Calculations on TiVGe (I4/mmm) with r²SCAN yield a volume of 15 A^3/atom.

With SG4, we obtain for rhombohedral Hg2Zn3S2Te3 (R3m) ((10-10) plane strained biaxially by +1%) a volume of 27 A^3/atom.

With TPSS, we obtain for cubic Ba3GaO (Pm-3m) a volume of 32 A^3/atom.

Calculations on Fe2Co (P-3m1) with r²SCAN yield a volume of 11 A^3/atom.

Calculations on orthorhombic WRu (Pmma) with r2SCAN+D3(BJ) yield a volume of 15 A^3/atom.

Calculations on Ti6HfNb2In3 (Cmmm) (-2.4% biaxial strain in the (001) plane) with GGA-PBEsol yield a volume of 18 A^3/atom.

With GGA-PBEsol, we obtain for rhombohedral TaW2B6 (R-3m) (-1% uniaxial strain parallel to [11-20]) a volume of 9 A^3/atom.

Calculations on rhombohedral HfSe2 (R-3m) with rev-vdW-DF2 yield a volume of 26 A^3/atom.

With r²SCAN, we obtain for monoclinic Sc2AlN3 (P2_1/m) a volume of 10 A^3/atom.

With rVV10, we obtain for orthorhombic CuS2Cl (C222_1) a volume of 23 A^3/atom.

Calculations on monoclinic Ir2BiSbP2 (P2_1) with HSE yield a volume of 19 A^3/atom.

With r²SCAN, we obtain for In3Ga2N5 (R3m) a volume of 14 A^3/atom.

With DFT-LDA, we obtain for trigonal Co2Al2Si (P-3m1) a volume of 12 A^3/atom.

Calculations on rhombohedral SrB2PtO6 (R-3) ((11-20) plane strained biaxially by +2%) with r²SCAN yield a volume of 12 A^3/atom.

When Ba2CaB2O6 (C2/m) is measured, the volume is 13.76 Å³/atom (diffraction). With GGA-PBEsol, we obtain for rhombohedral Ba2CaB2O6 (R-3m) a volume of 14 A^3/atom.

With AM05, we obtain for hexagonal InCu (P6_3/mmc) (P = 5 GPa) a volume of 17 A^3/atom.